r²SCAN+D3(BJ) run on AlTe (space group R-3m) (remark: without LO-TO splitting) finished: ω_max(Γ) = 444 1/cm
PET-OMat-S (machine-learned potential) run on AlScSn (space group No. 139) (remark: without LO-TO splitting) finished: ω_max(Γ) = 274 1/cm
PET-OMAD-S (machine-learned potential) run on InN₃Sc₂ (space group No. 12) (remark: without LO-TO splitting) finished: ω_max(Γ) = 605 1/cm
GGA-PBEsol run on O₆Ra₂SeZn (space group No. 225), keeping the Ra₂ZnTeO₆ lattice (remark: without LO-TO splitting) finished: ω_max(Γ) = 530 1/cm
GGA-PBEsol run on MgRhSb (space group No. 216) (remark: without LO-TO splitting) finished: ω_max(Γ) = 249 1/cm
GGA-PBEsol run on HgNaSbTe₄ (space group No. 82) (remark: without LO-TO splitting) finished: ω_max(Γ) = 192 1/cm
LDA run on B3N2P (space group I-4m2) (remark: without LO-TO splitting) finished: ω_max(Γ) = 1056 1/cm
r²SCAN run on Co2ZnSn (space group Fm-3m), +1.6% biaxial strain in the (110) plane (remark: without LO-TO splitting) finished: ω_max(Γ) = 231 1/cm
MACE-MPA-0+D3(BJ) (machine-learned potential) run on Br₄ClIIn₂ (space group No. 8), keeping the Sc₂Br₄ICl lattice (remark: without LO-TO splitting) finished: ω_max(Γ) = 237 1/cm
r²SCAN run on Al₂B₃N₅ (space group No. 44), -2% isotropic strain within the (001) plane (remark: without LO-TO splitting) finished: ω_max(Γ) = 1084 1/cm
HISS+SOC run on RbCaSbBr6 (space group P312) (remark: without LO-TO splitting) finished: ω_max(Γ) = 213 1/cm
r²SCAN run on CuNiSi₂Zr (space group No. 119), +2.4% strain along the [100] axis, no transverse cell relaxation (remark: without LO-TO splitting) finished: ω_max(Γ) = 490 1/cm
r²SCAN run on CsLiZnSe2 (space group I-4m2), on the lattice of CsLiZnS2 (remark: without LO-TO splitting) finished: ω_max(Γ) = 412 1/cm
PET-OMAD-S+D3(BJ) (machine-learned potential) run on HRhS2 (space group Pmn21) (remark: without LO-TO splitting) finished: ω_max(Γ) = 2458 1/cm
PET-MAD-S 1.6 (machine-learned potential) run on Ti3WAl2 (space group P-3m1) (remark: without LO-TO splitting) finished: ω_max(Γ) = 374 1/cm
r²SCAN run on GaSb (space group R-3m) (remark: without LO-TO splitting) finished: ω_max(Γ) = 246 1/cm [measured: GaSb (zinc blende, F-43m): highest zone-centre phonon = 225.6 cm⁻¹ (Raman scattering)]
rev-vdW-DF2 run on tin(IV) selenide (space group No. 166) (remark: without LO-TO splitting) finished: ω_max(Γ) = 232 1/cm
GGA-PBEsol run on ZrCuAg (space group P4/nmm) (remark: without LO-TO splitting) finished: ω_max(Γ) = 223 1/cm
HSE12s run on CuLaY₂ (space group No. 99) (remark: without LO-TO splitting) finished: ω_max(Γ) = 132 1/cm
HSE run on Br₃ClCs₂Hg (space group No. 8) (remark: without LO-TO splitting) finished: ω_max(Γ) = 293 1/cm
HISS run on CuAu-I-type MnNi (remark: without LO-TO splitting) finished: ω_max(Γ) = 261 1/cm
r²SCAN run on Cu2InGaTe4 (space group I-4), +0.75% biaxial strain in the (110) plane (remark: without LO-TO splitting) finished: ω_max(Γ) = 193 1/cm
GGA-PBEsol run on N₃Ta₂W (space group No. 8) (remark: without LO-TO splitting) finished: ω_max(Γ) = 586 1/cm
LDA run on wurtzite cadmium(II) sulfide, [11̄00] axis strained uniaxially by -2.25% (remark: without LO-TO splitting) finished: ω_max(Γ) = 315 1/cm [measured: CdS (F-43m): highest zone-centre phonon = 246 cm⁻¹ (film, 4.1 nm, 100 K, in situ resonant Raman)]